DFT results

| crystal | symmetry | case | functional | remark | average volume per atom [Å3/atom] | experiment |
|---|---|---|---|---|---|---|
| orthorhombic LaNO2Zr | No. 24 | - | r2SCAN | - | 14.2 | - |
| tetragonal Cu3Fe | No. 139 | - | HSE06 | - | 12.5 | - |
| monoclinic Bi3Cu2PPb2 | No. 5 | - | r2SCAN | - | 30.0 | - |
| orthorhombic GeOSr3 | No. 62 | at 6 GPa | r2SCAN | - | 23.5 | GeOSr3 (Pnma) at ambient pressure: volume = 25.73 Å³/atom (diffraction) |
| RbMgLiTe2 | I-4m2 | - | r2SCAN | - | 32.3 | - |
| hexagonal molybdenum digermanide | No. 180 | (0001) in-plane biaxial strain of -0.75% | r2SCAN+D3(BJ)-ATM | - | 14.7 | unstrained MoGe2 (Pnma): volume = 15.65 Å³/atom (diffraction) |
| SrAg2Sn2 | P4/nmm | - | PET-MAD-S 1.6 (machine-learned potential) | - | 25.6 | SrAg2Sn2 (I4/mmm): volume = 25.58 Å³/atom (diffraction) |
| L12 FePt3 | No. 221 | (001) in-plane biaxial strain of +0.8% | MEAM (force field) | not the ground state | 14.3 | unstrained FePt3 (Pm-3m): volume = 14.42 Å³/atom (diffraction) |
| tetragonal V4W3 | No. 139 | - | r2SCAN | - | 14.4 | - |
| tetragonal SiSn3 | No. 122 | - | SevenNet-0 (machine-learned potential) | - | 25.9 | - |
| tetragonal Co5CuPt | No. 107 | - | PBEsol | - | 11.3 | - |
| tetragonal AuGaS2 | No. 122 | - | vdW-DF3-opt2 | - | 21.3 | - |